At the DFT-PBEsol level, ordered Na0.6K0.4F (R-3m) shows a formation energy of -2.69 eV/atom.
At the DFT-HSE06 level, PbVO3 (P4mm) (spins alternating (110) planes) shows a net magnetic moment of 0.00 μB/atom.
According to HSE06@PBE, ordered W0.25Mo0.75S2 (P-6m2) (biaxial ε∥ = +1%, (0001) plane) has a theoretical band gap of 1.23 eV.
In the lab, NaO3Br (P213) shows an optical gap of 4.85 eV (single crystal, fundamental absorption, indirect transitions, optical absorption). According to PBE0@PBE, NaO3Br (P213) has a theoretical band gap of 6.93 eV.
At the DFT (LDA) level, YInN2 (R-3m) (fixed ScInN2 cell) shows a lowest optical phonon at the zone centre (negative if imaginary) of 145.4 cm⁻¹.
According to DFT (LDA), InBN2 (P-6m2) has a formation energy of 0.90 eV/atom.
According to DFT (LDA), ordered Cd0.2Mg0.8O (I-4m2) has a theoretical band gap of 1.84 eV.
According to vdW-DF, ordered Sn0.25Ge0.75Te (Pm) ((001)-plane biaxial strain: -3%, cell clamped out of plane) (remark: doubtful) has a density of states within about 0.2 eV of the Fermi level of 0.082 states/eV per atom.
At the DFT-PBE level, CsLaS2 (R-3m) ([0001]–[1-100] shear strain: +1.5%) shows an energy relative to the unstrained cell of 0.430 meV/atom and a shear stress of 0.282 GPa.
At the GFN1-xTB (tight binding) level, WMoSSe3 (P3m1) (ε_[11-20] = -1%, uniaxial) shows a volume of 18.6 Å³/atom.
Experimentally, Al0.8Ga0.2Sb (alloy, F-43m) has a band gap of 1.49 eV (300 K, cast ingot, p-type 8.6e17 to 2.8e18 cm-3, optical). At the DFT-PBE level, GaAl4Sb5 (R3m) shows a theoretical smallest direct gap of 0.556 eV.
According to DFT-r2SCAN, CaCu5 (P6/mmm) has a formation energy of -0.11 eV/atom.
At the PET-OMat-S (machine-learned potential) level, Cs3NbAl2C3 (P-62m) shows a formation energy of 0.52 eV/atom.
At the DFT-PBE level, Li2SbOF5 (P31) (biaxial ε∥ = -0.8%, (0001) plane) shows a strain normal to the (0001) plane of 0.362 %.
Experiment gives GaN (P63mc) a volume of 11.52 Å³/atom (diffraction). According to DFT (LDA), wurtzite gallium mononitride (P63mc) has a volume of 11.1 Å³/atom.
At the DFT-r2SCAN level, hexagonal-diamond germanium (+2.4% [11-20] uniaxial strain, lateral dimensions fixed) shows an energy relative to the unstrained cell of 5.692 meV/atom and a uniaxial stress, positive in tension of 3.339 GPa.
At the DFT-PBE level, TiTaO4 (Cmmm) shows a formation energy of -2.84 eV/atom.
At the PBE+U level, Zn2Fe2Ta2O9 (C2) shows a largest spin moment on one atom of 3.750 μB.
According to DFT-PBEsol, vacancy-ordered double perovskite dicesium tin hexaiodide (biaxial ε∥ = -3%, (001) plane) has an energy relative to the unstrained cell of 4.179 meV/atom and a mean in-plane stress, positive in tension of -0.626 GPa.
At the GFN1-xTB (tight binding) level, TlTi5S8 (C2/m) shows a density of states within about 0.4 eV of the Fermi level of 2.199 states/eV per atom.
In experiments on unstrained GaAs (F-43m), the volume is 22.59 Å³/atom (diffraction). According to GFN1-xTB (tight binding), zinc-blende gallium monoarsenide (F-43m) (biaxial ε∥ = +2.4%, (110) plane) has a volume of 24.9 Å³/atom.
At the DFT-PBE level, a sheet of GaSbSe3 shows a hole mass (harmonic mean over directions) of 0.413 m_e.
According to r2SCAN+D3(BJ)-ATM, Cd3MgZn2O6 (P31m) (ε_[11-20] = -0.5%, uniaxial) has a volume of 13.8 Å³/atom.
At the rev-vdW-DF2 level, Sn8C7Ge (P3m1) (biaxial ε∥ = +1.6%, (0001) plane) (remark: doubtful) shows an energy relative to the unstrained cell of 6.271 meV/atom.